Calculated properties

| Crystal | Space group | System | Theory | Theoretical band gap [eV] | measured |
|---|---|---|---|---|---|
| Fe2Cu4PtNi intermetallic | Amm2 | - | revTPSS | 0.00 | - |
| Zn6SeSTe4 | C2 | - | DFT (LDA) | 0.99 | - |
| orthorhombic OsB2 | Pmmn | (100) surface, 7.2 Å film | DFT-PBE | 0.00 | bulk OsB2 (Pmmn): band gap 0 eV (a metal, no gap) |
| antiferrodistortive TiSrO3 | - | - | DFT-PBE | 1.92 | band gap 3.2 eV (single crystal, 4.2 K, spectroscopic ellipsometry) |
| ferroelectric LiTaO3 | R3c | (11-20) surface, 7.7 Å film | DFT-r2SCAN | 3.60 | bulk LiTaO3 (R3c): band gap 4.7 eV |
| ordered ZnS0.5Se0.5 | R3m | - | HSEsol | 2.57 | - |
| hexagonal close-packed Tc | - | (10-10) surface plane, slab thickness = 14.1 Å | DFT-PBE | 0.00 | bulk Tc (hcp, P63/mmc): band gap 0 eV (a metal, no gap) |
| FeRu intermetallic | C2/m | - | DFT-PBEsol | 0.00 | - |